Task: estimate the HSEsol+SOC result for CaIn4Bi2 in No. 12.
Answer: cell volume per atom 27.5 Å3/atom

Q: What does rMS-RPBEl give for CaAuZn2Sn in I4mm?
A: The cell volume per atom is 21.8 Å3/atom.

Task: estimate the rev-vdW-DF2 result for Mo5RuPtAl in No. 25.
Answer: cell volume per atom 15.1 Å3/atom

Q: What does PBEsol+D3 give for 3C-GaP?
A: The cell volume per atom is 20.1 Å3/atom.
Measurements on it find a volume of 20.24 Å³/atom (diffraction).

Q: What does SCAN+rVV10 give for Ru2O3 in R-3c?
A: The cell volume per atom is 10.4 Å3/atom.

Q: What does DFT (PBEsol) give for Be2SiCN4 in No. 24?
A: The cell volume per atom is 7.5 Å3/atom.

Task: estimate the DFT (PBEsol) result for Pb4SSe2Te in R3m (at 4 GPa).
Answer: cell volume per atom 27.0 Å3/atom

Q: What does DFT (PBEsol) give for Ga2Al2AsP2Sb in Cmm2?
A: The cell volume per atom is 22.9 Å3/atom.

Task: estimate the MACE-MPA-0 (machine-learned potential) result for Zr4B2TeSe in No. 187.
Answer: cell volume per atom 18.4 Å3/atom

Task: estimate the MS2 result for HgMgSe2 in Pmc21 (+3.6% biaxial strain in the (001) plane).
Answer: cell volume per atom 28.7 Å3/atom

Q: What does GFN1-xTB (tight binding) give for Rh in No. 139?
A: The cell volume per atom is 14.5 Å3/atom.
Measurements on Rh (Fm-3m) find a volume of 13.75 Å³/atom (diffraction).

Task: estimate the DFT (r2SCAN) result for CdNiC2O6 in No. 148 (-2% biaxial strain in the (0001) plane).
Answer: cell volume per atom 10.0 Å3/atom